Computed values

ordered Zr₀.₅Ti₀.₅O₂ (Pmn2₁, no. 31) by rigid-ion Morse (force field) => cell volume per atom 19.3 Å³/atom
PbO (Pmn2₁, no. 31) by rev-vdW-DF2 => cell volume per atom 19.1 Å³/atom [experiment: PbO (P4/nmm): volume 19.83 Å³/atom (295 K, diffraction)]
Sn₂Si₃Ge₄C (P3m1, no. 156) by DFT (PBE) => cell volume per atom 22.5 Å³/atom
TaMoN₂ (P3̄m1, no. 164) by DFT (PBEsol) => cell volume per atom 10.2 Å³/atom
Hf₃MoN₄ (Pmn2₁, no. 31) by r2SCAN meta-GGA => cell volume per atom 11.4 Å³/atom
NaAlAsI (Fmmm, no. 69) by DFT (PBE) => cell volume per atom 28.1 Å³/atom
Al₅InAs₆ (Cm, no. 8) by DFT (PBEsol) => cell volume per atom 23.7 Å³/atom
Mg₃H₂Cl₄ (I4/mmm, no. 139) by DFT (PBEsol) => cell volume per atom 21.5 Å³/atom
TiMoC (P3m1, no. 156) by DFT (PBEsol) => cell volume per atom 12.3 Å³/atom
Sn5Ge3 (P-43m) by DFT (PBE) => cell volume per atom 31.5 Å³/atom
Al (I4/mmm) by DFT (PBEsol) => cell volume per atom 16.2 Å³/atom [experiment: Al (Fm-3m): volume 16.60 Å³/atom (diffraction)]
WMoSe₃Te (C2/m, no. 12) by SevenNet-l3i5+D3(BJ) (machine-learned potential) => cell volume per atom 20.9 Å³/atom
Ni3In2Sb2 (C2/m) by PET-OMat-S (machine-learned potential) => cell volume per atom 18.2 Å³/atom
Ta2O5 (Cmmm) by DFT-LDA => cell volume per atom 13.6 Å³/atom [experiment: Ta2O5 (Pmmm): volume 12.73 Å³/atom (diffraction)]
Ba₂SnTiO₆ (P4/mmm, no. 123) by SevenNet-l3i5 (machine-learned potential) => cell volume per atom 13.9 Å³/atom
MoN (I4/mmm, no. 139) by DFT (PBE) => cell volume per atom 12.1 Å³/atom [experiment: MoN (P63mc): volume 10.01 Å³/atom (diffraction)]
PdIr (R3̄m, no. 166) by PET-OMAD-S (machine-learned potential) => cell volume per atom 14.3 Å³/atom
InGa2AsP2 (Cc) by GFN1-xTB (tight binding) => cell volume per atom 23.6 Å³/atom
HfTa₂Mo₃C₆ (Pm, no. 6) by DFT (PBEsol) => cell volume per atom 10.8 Å³/atom
PtTe₂ (C2/m, no. 12) by DFT-LDA => cell volume per atom 24.2 Å³/atom [experiment: PtTe2 (P-3m1): volume 24.43 Å³/atom (diffraction)]
Bi₂Sb₂Te₃Se₃ (Pm, no. 6) by PET-OMAD-S+D3(BJ) (machine-learned potential) => cell volume per atom 28.1 Å³/atom
SiC (P6₃/mmc, no. 194) by non-SCC DFTB (tight binding) => cell volume per atom 11.5 Å³/atom [experiment: SiC (R3m): volume 10.33 Å³/atom (diffraction)]
In₆AlGaP₈ (P1, no. 1) by PET-MAD-S 1.6 (machine-learned potential) => cell volume per atom 24.3 Å³/atom
Sn₄GeSeTe₄ (R3m, no. 160) by PET-MAD-S 1.6 (machine-learned potential) => cell volume per atom 31.0 Å³/atom